Q: What does HSE06 give for α-Ta2C in P-3m1 (+3% biaxial strain in the (11-20) plane) (remark: doubtful)?
A: The mean Fermi velocity is 3.979 10⁵ m/s.

Q: What does MACE-MPA-0 (machine-learned potential) give for monoclinic Ba2Mg2AgAu3Zn2 in C2, #5?
A: The bulk modulus is 43 GPa.

Q: What does PET-MAD-S 1.6 (machine-learned potential) give for monoclinic Au2HgSiSe3Te in Cm, #8 (remark: doubtful: it relaxed to a cell whose proportions differ from the given one's by over 8%)?
A: The volume is 26.8 Å³ per atom.

Q: What does GGA-PBEsol give for pyrite-type MgTe2 in Pa-3 (remark: doubtful)?
A: The mean electronic relative permittivity is 11.04 and the long-wavelength refractive index (mean over directions) is 3.323.

Q: What does r²SCAN+rVV10 give for orthorhombic SnSe in Pnma, #62 (uniaxial [001] strain of -1.5%)?
A: The lattice constant a is 11.63 Å, the lattice constant b is 4.154 Å, the lattice constant c is 4.504 Å, the density is 6.033 g/cm³, the mean distance to the nearest neighbour is 2.751 Å and the shortest distance from Se to its first shell of neighbours is 2.751 Å.
When SnSe (low-temperature orthorhombic, Pnma) is measured, a = 11.53 Å (Pnma setting, powder XRD, on the paper's own axes). When unstrained SnSe (orthorhombic, Pnma) is measured, the density is 6.18 g/cm³.

Q: What does optB88-vdW give for monoclinic Na2YAsO4 in P2/m, #10?
A: The hole mass (harmonic mean over directions) is 1.013 m_e.

Task: estimate the HISS result for monoclinic Na2Al2As3 in P21/c, #14 ((010) biaxial strain, ε = -1.2%).
Answer: calculated band gap 2.14 eV

Task: estimate the HSE06 result for trigonal Hf2NbSe3Te3 in P3m1, #156.
Answer: density of states within about 0.2 eV of the Fermi level 0.323 states/eV per atom

Task: estimate the OFR2 result for cubic Pb3P4 in P-43m, #215.
Answer: energy of formation 0.31 eV per atom

Q: What does GGA-PBEsol give for HfPd6Ge6 in P6/mmm?
A: The volume is 15.9 Å³ per atom.

Q: What does BEEF-vdW give for monoclinic Sc3CoRh2Pt6 in C2/m, #12 ((001) biaxial strain, ε = -2.4%)?
A: The calculated band gap is 0.00 eV.

Q: What does r²SCAN give for monoclinic Ni2Fe2Co2Pd in Cm, #8 (R3m ordering, 0% unlike pairs)?
A: The density of states within about 0.4 eV of the Fermi level is 0.880 states/eV per atom, the spin polarisation near the Fermi level is -68.29 % and the largest spin moment on one atom is 2.922 μB.

Q: What does HSE06+D3(BJ) give for Hf2TaS5Te in P3m1 (+1.6% biaxial strain in the (0001) plane)?
A: The density of states within about 0.2 eV of the Fermi level is 0.280 states/eV per atom.

Task: estimate the HSE06+D3 result for monoclinic Be2F3I in Cm, #8 (+1.5% strain along [010], no Poisson relaxation).
Answer: calculated band gap 6.02 eV

Task: estimate the OFR2 result for orthorhombic Ti5C4N in Immm, #71 ((010) biaxial strain, ε = +1.5%).
Answer: density of states within about 0.2 eV of the Fermi level 0.201 states/eV per atom

Q: What does r²SCAN give for rhombohedral TiV3C3 in R3m, #160?
A: The lattice constant a is 2.970 Å, the lattice constant c is 28.12 Å, the density is 5.488 g/cm³, the mean distance to the nearest neighbour is 2.039 Å, the shortest distance from V to its first shell of neighbours is 1.974 Å and the longest distance from V to its first shell of neighbours is 2.133 Å.

Q: What does LDA give for hexagonal VMnGaC in P63mc, #186?
A: The net moment is 0.35 μB per atom.

Q: What does GGA-PBEsol give for tetragonal NaCd2InSe4 in I-42m, #121?
A: The mean electron mass is 0.11 electron masses.

Q: What does EAM (force field) give for tetragonal TiCoPtAl in I-4m2, #119 (remark: doubtful: it relaxed to a cell whose proportions differ from the given one's by over 8%)?
A: The lowest optical phonon at the zone centre (negative if imaginary) is 144.3 cm⁻¹.

Q: What does r²SCAN+D3(BJ) give for 1T''-VTe2 (strained +3.6% in shear between [100] and [010])?
A: The density of states within about 0.2 eV of the Fermi level is 0.504 states/eV per atom, the energy relative to the unstrained cell is 3.172 meV/atom and the shear stress is 1.155 GPa.

Q: What does AM05+SOC give for 1T-VSe2 in P-3m1 (at 1.5 GPa)?
A: The density of states within about 0.2 eV of the Fermi level is 0.628 states/eV per atom, the largest spin moment on one atom is 0.638 μB and the largest orbital moment on one atom, in size is 0.006 μB.

Q: What does SOGGA11 give for trigonal ordered ZnPbS0.5Se1.5 in P3m1, #156?
A: The volume is 31.3 Å³ per atom.

Q: What does HSE06 give for rock salt MgO?
A: The calculated band gap is 6.56 eV.
Measurements on it find a band gap of 7.8 eV (magnesia).

Q: What does GGA-PBEsol give for tetragonal Sc3O4At in P4/mmm, #123?
A: The onset of strong absorption (10 per μm) is 2.580 eV, the reflectance at 589 nm is 24.33 %, the refractive index at 589 nm is 2.947, the extinction coefficient at 589 nm is 0.014, the refractive index at 193 nm is 2.486 and the extinction coefficient at 193 nm is 1.692.